TlGaPAs [P3m1], uniaxial strain ε = -1% along [0001] | GGA-PBEsol | volume: 25 Å³ per atom
nickeline (NiAs) [P6₃/mmc] | LDA | volume: 14 Å³ per atom [measured: volume = 14.07 Å³/atom (diffraction)]
27R-SiC, uniaxial strain ε = -2.4% along [11̄00] | GGA-PBEsol | volume: 10 Å³ per atom [measured: unstrained SiC (27-layer polytype, R3m): volume = 10.34 Å³/atom (diffraction)]
TaVO₅ [Pm], P = 12 GPa | RPBE | volume: 12 Å³ per atom [measured: TaVO5 (Pnma) at ambient pressure: volume = 16.19 Å³/atom (diffraction)]
In₃GaN₄ [Pm] | SevenNet-0 (machine-learned potential) | volume: 15 Å³ per atom
BaSrZrTiO6 [Pmmm] | GGA-PBEsol | volume: 13 Å³ per atom
Ga₃NPAs [P3m1] | r²SCAN | volume: 18 Å³ per atom
Si₂CGe [Cm] | SevenNet-l3i5 (machine-learned potential) (remark: doubtful: it relaxed to a cell whose proportions differ from the given one's by over 8%) | volume: 15 Å³ per atom
PdCuNiSn [F4̄3m], P = 2.5 GPa | PET-OMAD-S (machine-learned potential) | volume: 14 Å³ per atom
Sn2PbSi [P21/m] | r²SCAN | volume: 33 Å³ per atom
CaF2-type CoSi₂, uniaxial strain ε = +1% along [111] | r²SCAN | volume: 13 Å³ per atom [measured: unstrained CoSi2 (Fm-3m): volume = 12.87 Å³/atom (diffraction)]
ZnCd₃O₄ [P4̄3m] | LDA | volume: 15 Å³ per atom
Zn₃As₂ [Pn3̄m], P = 1.5 GPa | PET-OMAD-S (machine-learned potential) | volume: 20 Å³ per atom [measured: Zn3As2 (Pn-3m) at ambient pressure: volume = 19.61 Å³/atom (diffraction)]
GeSb₂Se₄ [I4̄m2] | PET-OMat-S (machine-learned potential) | volume: 27 Å³ per atom
hcp Cd [P63/mmc] | r²SCAN | volume: 22 Å³ per atom [measured: volume = 21.59 Å³/atom (diffraction)]
WMoSe₃Te [P3m1], -3.6% biaxial strain parallel to (0001) | PET-OMAD-S+D3(BJ) (machine-learned potential) | volume: 19 Å³ per atom
HfZr₂TiN₄ [Pmm2], Pmm2 ordering, 62% unlike pairs | SevenNet-l3i5 (machine-learned potential) | volume: 12 Å³ per atom
TiNF [F4̄3m] | r²SCAN | volume: 10 Å³ per atom
MgAg2Al [Fm-3m] | LDA | volume: 16 Å³ per atom
MgGeO₂ [Amm2] | rev-vdW-DF2 | volume: 12 Å³ per atom
Ge₇C [Pmn2₁] | GGA-PBEsol | volume: 20 Å³ per atom
Ba₃Pb₃V₄S₁₆ [C2/m] | PET-OMat-S (machine-learned potential) | volume: 27 Å³ per atom
BaGa₂H₂ [P3̄m1], uniaxial strain ε = +1.5% along [0001] | PET-MAD-S 1.6 (machine-learned potential) | volume: 18 Å³ per atom [measured: unstrained BaGa2H2 (P-3m1): volume = 17.40 Å³/atom (diffraction)]
Tl₂CO₃ [C2/m], +1.5% biaxial strain parallel to (010) | GGA-PBEsol | volume: 17 Å³ per atom
BaFCl [F4̄3m] | PET-OMAD-S (machine-learned potential) | volume: 26 Å³ per atom [measured: BaFCl (P4/nmm): volume = 23.56 Å³/atom (diffraction)]
YAlTaNbO₈ [P2] | GGA-PBEsol | volume: 11 Å³ per atom
Nb₂CrN₃ [Immm], P = 3 GPa | PET-OMat-S (machine-learned potential) | volume: 10 Å³ per atom
KBiO₂ [R3̄m] | SevenNet-l3i5 (machine-learned potential) | volume: 18 Å³ per atom [measured: KBiO2 (C2/c): volume = 18.92 Å³/atom (diffraction)]
BaPbTi₂O₆ [P4/mmm] | r²SCAN | volume: 12 Å³ per atom
MoSb [P-6m2] | GGA-PBEsol | volume: 19 Å³ per atom
wurtzite CdS [P6₃mc], -1% biaxial strain parallel to (101̄0) | SevenNet-l3i5+D3(BJ) (machine-learned potential) | volume: 25 Å³ per atom [measured: unstrained CdS (P63mc): volume = 25.12 Å³/atom (diffraction)]
InGa4AlN6 [P3m1] | rev-vdW-DF2 | volume: 12 Å³ per atom